hexagonal TiZr2HfN4 (P-6m2, hexagonal), (11-20) facet, 4.6 Å film
functional: r²SCAN
γ_surf: 2.6 J m⁻²

hexagonal Al3ZnSc2 (P6_3/mmc, hexagonal), (10-10) facet, 9.2 Å film
functional: MACE-MPA-0 (machine-learned potential)
γ_surf: 1.4 J m⁻²

triclinic Ag2Mg13 (P-1, triclinic), Cu atom occupying an Ag lattice site, 1 in 6
functional: LDA
remark: doubtful: it includes the strain energy of another functional's geometry
ΔE_sub: 0.6 eV

orthorhombic AlGa3Au4Sr2 (C222, orthorhombic), In atom occupying an Au lattice site (site 3 of 3), 1 in 12
functional: r²SCAN
electronic density of states near the Fermi level (within about 0.4 eV): 0.396 states/eV per atom

WSTe (Imm2), sheet, 2 layers
functional: r2SCAN+D3(BJ)
hole effective mass m_h* harmonically averaged over directions: 2.680 m0

tetragonal UNa4O5 (I4/m, tetragonal), Nb atom occupying a U lattice site, 1 in 4
functional: GGA-PBEsol
lattice parameter a: 7.501 Å
unit cell dimension c: 4.614 Å
average distance from the dopant site to its 4 nearest neighbors: 1.949 Å
volumetric strain based on volume per atom: -1.088 %

orthorhombic Mo3Ti2Si3 (Ibam, orthorhombic), (010) facet, 9.7 Å film
functional: HSE
remark: doubtful: it includes the strain energy of another functional's geometry
γ_surf: 2.7 J m⁻²

orthorhombic Ga2Ru (Fddd, orthorhombic)
functional: r²SCAN
cell volume per atom: 14 Å^3/atom

KLiCu2Cl4 (I222)
functional: rev-vdW-DF2
hole effective mass m_h* harmonically averaged over directions: 1.405 m0

trigonal Mo2Ta2Se5Te3 (P3m1, trigonal), P atom occupying a Te lattice site (site 1 of 3), 1 in 9
functional: rVV10
electronic density of states near the Fermi level (within about 0.4 eV): 0.447 states/eV per atom
net spin magnetisation per cell: 0.000 Bohr magnetons
largest atomic spin magnetic moment: 0.000 Bohr magnetons

tetragonal Al3NiCu2 (P4/mmm, tetragonal)
functional: GGA-PBEsol
cell volume per atom: 12 Å^3/atom

tetragonal Ni3Pt3Fe4Mn2 (P4mm, tetragonal), Cu atom occupying a Ni lattice site (site 3 of 3), 8.33% Cu
functional: GGA-PBEsol
remark: doubtful: differences from other cells or methods may come from unequal k-meshes, smearings or other settings
net spin magnetisation per cell: 82.66 Bohr magnetons
largest atomic spin magnetic moment: 3.333 Bohr magnetons

WC-type tantalum nitride, Ir atom occupying a Ta lattice site, 1 in 18
functional: HSE
ΔE_sub: 5.0 eV

tetragonal Co3WTi4 (P4/mmm, tetragonal), Hf atom occupying a Ti lattice site (next to 4 Co, 6 Ti and 4 W), 1 in 16
functional: GGA-PBEsol
ΔE_sub: 0.4 eV

monoclinic Ag2La2O5 (C2/m, monoclinic), (100) facet, 12.3 Å film
functional: r2SCAN+D3(BJ)
remark: doubtful
work function φ: 4.8 eV

tetragonal Ta2HfGe2 (P4/mbm, tetragonal), (100) facet, 3.5 Å film
functional: r2SCAN+SOC
remark: doubtful: it includes the strain energy of another functional's geometry
γ_surf: 2.4 J m⁻²

orthorhombic Mo3Nb2Ta (Amm2, orthorhombic)
functional: HSEsol
electronic density of states near the Fermi level (within about 0.2 eV): 0.586 states/eV per atom

D022 Pd3Ta, Ag atom occupying a Ta lattice site, 1 in 9
functional: r²SCAN
ΔE_sub: 1.6 eV

orthorhombic GaIn2Mg3 (Cmmm, orthorhombic), (010) facet, 6.8 Å film
functional: LDA
work function φ: 4.1 eV

tetragonal InCuHf2 (I4/mmm, tetragonal)
functional: r²SCAN
formation energy per atom: -0.2 eV per atom

VRhNiZn (P4mm), (110) surface, 5.7 Å film
functional: PBEsol+DMFT
calculated E_gap: 0.0 eV

V2Fe5Pt (C222)
functional: r²SCAN
remark: doubtful: it includes the strain energy of another functional's geometry
mixing enthalpy with respect to I4/mmm VPt3 and I4/mmm VFe3: 4.729 meV/atom

rhombohedral Hf2Se3 (R-3, rhombohedral), S atom occupying a Se lattice site, 16.7% S
functional: TM
electronic density of states near the Fermi level (within about 0.4 eV): 0.420 states/eV per atom

Hf3Co2Cu (P4/mmm), Pd substituting for Cu, 1 in 4
functional: r2SCAN+rVV10
remark: doubtful: it includes the strain energy of another functional's geometry
ΔE_sub: -3.4 eV

trigonal Zn3MgSSe3 (P3m1, trigonal), (11-20) facet, 6.0 Å film
functional: r²SCAN
γ_surf: 0.4 J m⁻²

triclinic Sc6P2S3O (P-1, triclinic), neutral Sc vacancy (next to 2 O, 1 P and 3 S), 36-atom cell
functional: r²SCAN
average outward breathing displacement of the defect's nearest neighbours: 0.118 Å
largest displacement magnitude among host-lattice atoms: 0.399 Å

SrHf2N3 (Immm), neutral Hf interstitial, 30-atom cell
functional: r2SCAN+SOC
electronic density of states near the Fermi level (within about 0.4 eV): 0.256 states/eV per atom

monoclinic Si3CGe2 (Cm, monoclinic), neutral C vacancy, 36-atom cell
functional: r²SCAN
average outward breathing displacement of the defect's nearest neighbours: -0.154 Å
largest displacement magnitude among host-lattice atoms: 0.858 Å

orthorhombic scandium(III) telluride (Sc2Te3) (Fddd, orthorhombic), (100) facet, 4.1 Å film
functional: HSEsol
calculated E_gap: 1.6 eV

sillimanite (Al2SiO5), Sb atom occupying an Al lattice site (4-fold site), 1 in 8
functional: BEEF-vdW
calculated maximum gap around the Fermi energy: 2.864 eV
calculated electronic gap between occupied and empty levels: 2.864 eV
experiment: undoped Al2SiO5 (Pnma): band gap = 9.1 eV (single crystal, XPS valence edge plus core-level electron energy loss onset)

scheelite-type ScVO4 (I41/a), (001) surface, 5.3 Å film
functional: HISS
calculated E_gap: 5.5 eV
experiment: bulk ScVO4 (I41/amd): optical gap = 3.49 eV (77 K, lowest band of the luminescence excitation spectrum)

tetragonal Rh3Ru (I4/mmm, tetragonal), (100) facet, 3.8 Å film
functional: r2SCAN+rVV10
remark: doubtful: it includes the strain energy of another functional's geometry
γ_surf: 3.1 J m⁻²